DFT results

Sr2CaGaN3 (strontium calcium gallium nitride) (space group P4/mmm, no. 123) | DFT (PBEsol) | mean atomic volume: 18.0 Å³/atom
MgSnPAs (space group I212121, no. 24) | r2SCAN meta-GGA | mean atomic volume: 26.2 Å³/atom
Ti-Pt-Al compound Ti3Pt2Al (space group P4/mmm, no. 123) | r2SCAN meta-GGA | mean atomic volume: 15.5 Å³/atom
AgAl7 (space group P2/m) | HSEsol+SOC | mean atomic volume: 16.2 Å³/atom
Pt-Cu-Zn compound PtCuZn4 (space group C2/m, no. 12) | HSE06 hybrid DFT | mean atomic volume: 14.0 Å³/atom
Ga2AlB2Sb5 (space group R3m, no. 160) | MACE-MPA-0 (machine-learned potential) | mean atomic volume: 24.9 Å³/atom
Cd2SiTe4 (space group I-42m, no. 121) | r2SCAN meta-GGA | mean atomic volume: 34.9 Å³/atom
K2AgIrCl6 (potassium silver iridium chloride) (space group P-3m1, no. 164), -0.5% [1-100] uniaxial strain | DFT (PBEsol) | mean atomic volume: 26.9 Å³/atom
Ni2PdGe (nickel palladium germanide) (space group P4/mmm, no. 123) | r2SCAN+rVV10 | mean atomic volume: 12.2 Å³/atom
Cs2SrCl4 (cesium strontium chloride) (space group I4/mmm, no. 139) | PBEsol+D3(BJ) | mean atomic volume: 36.4 Å³/atom
Mo-Nb-Al compound MoNbAl2 (space group P4/mmm, no. 123) | MS1 | mean atomic volume: 15.9 Å³/atom
ZnNiSb2 (zinc nickel antimonide) (space group P-3m1, no. 164) | DFT (PBEsol) | mean atomic volume: 19.2 Å³/atom
Mg-Pt-Ag compound Mg2PtAg (space group Fm-3m, no. 225) | BEEF-vdW | mean atomic volume: 17.4 Å³/atom
HfPtSi (space group Imm2) | PET-OMAD-S (machine-learned potential) | mean atomic volume: 16.2 Å³/atom; vs experiment: HfPtSi (Pnma): volume 15.91 Å³/atom (diffraction)
Mo-Ni compound Mo3Ni2 (space group C2/m, no. 12) | EAM (force field) | mean atomic volume: 14.3 Å³/atom
SrCaBi4O8 (space group Cm), -1.2% biaxial strain in the (100) plane | PET-OMAD-S+D3(BJ) (machine-learned potential) | mean atomic volume: 15.9 Å³/atom
MgInGa4O8 (space group F-43m) | WC | mean atomic volume: 11.4 Å³/atom
BaNiAs (barium nickel arsenide) (space group P-6m2, no. 187) | DFT (PBEsol) | mean atomic volume: 23.1 Å³/atom
Ca-Zn-Ga compound Ca3Zn2Ga (space group P4/mmm, no. 123), under biaxial strain of +1% in the (100) plane | r2SCAN meta-GGA | mean atomic volume: 24.6 Å³/atom
wurtzite ZnTe (space group P63mc, no. 186) | PBEsol+D3 | mean atomic volume: 27.2 Å³/atom; vs experiment: volume 27.59 Å³/atom (diffraction)
La2YCl3 (lanthanum yttrium chloride) (space group C2/m, no. 12) | optPBE-vdW | mean atomic volume: 31.1 Å³/atom
In3GaSb2As2 (space group P3m1, no. 156) | MS2 | mean atomic volume: 29.9 Å³/atom
TiPdSi2 (titanium palladium silicide) (space group Pmn21, no. 31) | DFT (PBEsol) | mean atomic volume: 14.1 Å³/atom
Sn3ZnSe4 (tin zinc selenide) (space group Amm2, no. 38) | DFT (PBEsol) | mean atomic volume: 25.1 Å³/atom